Simulation summary

1. K₂O₄Te (space group I4/mmm, #139): r²SCAN atomic volume 14.8 Å³/atom; vs lab value: K2O4Te (Pnma): volume = 18.52 Å³/atom (diffraction)
2. Cu₈Ru (space group I4/mmm, #139): GFN1-xTB (tight binding) bulk elastic modulus 78 GPa
3. AsIMgZn (space group R3̄m, #166): DFT-LDA (remark: doubtful: it includes the strain energy of another functional's geometry) formation energy from the elements -0.72 eV/atom
4. Pd6Ag3AuSn2 (space group Cm): MACE-MPA-0 (machine-learned potential) S-wave velocity of the polycrystalline material 1.786 km s⁻¹, Debye temperature derived from elastic moduli 232.8 K
5. Sb2Ti4O11 (space group C2/m): HSE (remark: without LO-TO splitting) highest phonon wavenumber at q = 0 (without LO–TO splitting) 947 1/cm
6. Al₄NP₃ (space group R3m, #160): optB88-vdW frequency of the lowest Γ-point optical mode (negative values denote imaginary frequencies) 88.08 1/cm
7. Al₄NbRhTi₂ (space group Pmmm, #47): HSE DOS within ~0.2 eV of EF 0.457 states/eV per atom
8. LuInB2O6 (space group R-3): r²SCAN average electron effective mass 0.55 m0
9. Al₂In₃N₂P₃ (space group R3m, #160): optB86b-vdW atomic volume 19.5 Å³/atom
10. AlCuV (space group I4mm, #107), in the TaCuAl lattice: GGA-PBEsol DOS within ~0.2 eV of EF 0.666 states/eV per atom, average band velocity magnitude at EF 2.904 10⁵ m/s, free-carrier plasma energy averaged over all directions 3.312 eV, intraband plasma energy for polarisation parallel to the basal plane 3.800 eV, bulk resistivity × MFP, directional mean 13.80 10⁻¹⁶ Ω m², ρ0λ within the basal plane 10.47 10⁻¹⁶ Ω m²
11. GeTi (space group P6₃/mmc, #194): GGA-PBEsol phonon-limited basal-plane resistivity at 300 K 21.81 μΩ cm, phonon-limited electrical resistivity ρc at 300 K 15.47 μΩ cm, λe-ph 0.087, electron MFP at 300 K 21.17 nm; vs lab value: GeTi (Pnma): resistivity = 152.2 μΩ cm (298 K)
12. Al₃FePd₂ (space group P3̄m1, #164): GGA-PBEsol (remark: not the ground state) DOS within ~0.4 eV of EF 0.526 states/eV per atom, near-EF spin polarization -5.93 %, arithmetic mean of the Voigt and Reuss shear moduli 66.60 GPa, isotropic Young's modulus in the Voigt–Reuss–Hill (VRH) scheme 175.6 GPa, maximum zone-centre vibrational frequency of the computational cell 318.4 1/cm, largest local magnetic moment (spin contribution) 1.171 μB